Computed values

With HSE06+D3, we obtain for Cl [Cmce] (at 3 GPa) a theoretical smallest direct gap of 4.262 eV.
Calculations on Cs3 F6 Sc1 [Fm-3m] with WC yield a theoretical smallest direct gap of 6.548 eV.
With HLE17, we obtain for Al1 As7 Ga4 In2 [R3m] a theoretical smallest direct gap of 0.157 eV.
Calculations on I2 K1 Tl1 [R-3m] (at 8 GPa) with DFT-HSE06 yield a theoretical smallest direct gap of 3.663 eV and a hole effective mass m_h* harmonically averaged over directions of 0.513 mₑ.
With DD-RSH-CAM, we obtain for Hf1 S4 Se6 Sn4 [P3m1] a theoretical smallest direct gap of 1.745 eV and a median optical transition energy of 5.593 eV.
Calculations on Al2 Ba1 O7 Sc2 [P6_3/m] (at 4.5 GPa) with DFT-r2SCAN yield a theoretical smallest direct gap of 5.374 eV.
With HSE06+D3, we obtain for C20H18 [C2] (biaxially strained by +3.6% in the (001) plane, cell otherwise fixed) a theoretical smallest direct gap of 4.199 eV, an elastic strain energy of 0.509 meV per atom and a mean in-plane stress σ_∥ (positive = tensile) of 0.560 GPa.
With B3PW91, we obtain for Hf1 N2 O1 Ti1 [I4mm] a theoretical smallest direct gap of 2.893 eV.
Calculations on La2 Mg1 O6 Ti1 [R-3] with AM05 yield a theoretical smallest direct gap of 3.332 eV.
With DFT-HSE06, we obtain for cubic ZrO2 [Fm-3m] a theoretical smallest direct gap of 5.423 eV. When ZrO2 (monoclinic, P21/c) is measured, the smallest direct gap is 5.3 eV (electron energy loss spectroscopy).
Calculations on Fr2KAlCl6 [Fm-3m] with DFT-HSE06 yield a theoretical smallest direct gap of 5.899 eV and a median optical transition energy of 11.89 eV.
With BEEF-vdW, we obtain for Ga1 In7 S4 Se4 [P3m1] (-1.5% uniaxial deformation along [0001]) a theoretical smallest direct gap of 0.685 eV.
Calculations on Ni1 O6 S1 Sr1 [P312] with LAK yield a theoretical smallest direct gap of 1.842 eV.
With TPSS, we obtain for Ge1 O4 Sn1 [Cmmm] (+1.2% equibiaxial strain in (100)) a theoretical smallest direct gap of 0.806 eV.
With rev-vdW-DF2, we obtain for S4 Se1 Zr1 [P2/m] a theoretical smallest direct gap of 0.964 eV.
With GW (G0W0@r2SCAN), we obtain for C10H6B2F4N4 [C2/m] (at 6 GPa) a theoretical smallest direct gap of 6.235 eV.
With BEEF-vdW, we obtain for S [C222_1] a theoretical smallest direct gap of 1.911 eV.
Calculations on K2PdBr6 [R-3] with HSE12 yield a theoretical smallest direct gap of 1.735 eV.
With DFT (LDA), we obtain for C28H22O2S4 [P21/c] (at 1 GPa) a theoretical smallest direct gap of 1.224 eV.
With DFT-PBEsol, we obtain for As2 Bi1 Ca4 Mg2 Sb1 [Cm] (+1% uniaxial deformation along [001]) a theoretical smallest direct gap of 0.949 eV.
With DFT (LDA), we obtain for Br2 H6 S1 Se1 [R3m] (+1% equibiaxial strain in (0001)) a theoretical smallest direct gap of 4.125 eV.
Calculations on C6 F1 I2 N3 O6 [C2] (+2% uniaxial deformation along [001]) with HSE06+D3 yield a theoretical smallest direct gap of 3.250 eV, an elastic strain energy of 0.029 meV per atom and an axial stress under uniaxial loading (tensile positive) of 0.123 GPa.
Calculations on N1 O3 Sr2 Ta1 [Immm] (at 6 GPa) with DFT-r2SCAN yield a theoretical smallest direct gap of 1.002 eV.
With rVV10, we obtain for C28H20F4N6 [P21/m] (at 3 GPa) (remark: doubtful: the gap is so narrow that the bands may be crossed or inverted) a theoretical smallest direct gap of 0.098 eV. As measured, C28H20F4N6 (P21/m) at ambient pressure has an optical gap of 0.81 eV (optical charge-transfer band).
With DFT-PBEsol, we obtain for ramsdellite TiO2 [Pnma] (-2.4% uniaxial deformation along [001]) a theoretical smallest direct gap of 2.673 eV. When unstrained TiO2 (anatase, I41/amd) is measured, the smallest direct gap is 3.5 eV.
With B3LYP, we obtain for Ag3 P1 S4 [Pmn2_1] a theoretical smallest direct gap of 2.585 eV. Measurements on it find an optical gap of 2.43 eV (at room temperature, by diffuse reflectance).
With DD-r2SCANH, we obtain for Cs3 Nb1 O4 [I-42m] (lattice fixed to that of Rb3NbO4) a theoretical smallest direct gap of 6.636 eV.
Calculations on C5RuSe5 [C2/c] with evGW0@r2SCAN yield a theoretical smallest direct gap of 2.481 eV.
With evGW0@r2SCAN, we obtain for As4 B2 Ga1 In1 [P1] (+1.5% equibiaxial strain in (001)) a theoretical smallest direct gap of 0.448 eV.
Calculations on Cu2 Ga2 S1 Se2 Te1 [P1] with r2SCAN0 yield a theoretical smallest direct gap of 2.327 eV.
Calculations on Al2 Bi1 In1 P2 [Imm2] (lattice fixed to that of InAl2P2Sb) with DFT-HSE06 yield a theoretical smallest direct gap of 0.720 eV.
With DFT-HSE06, we obtain for Al1 Ga1 N8 Sc6 [C2] a theoretical smallest direct gap of 1.628 eV.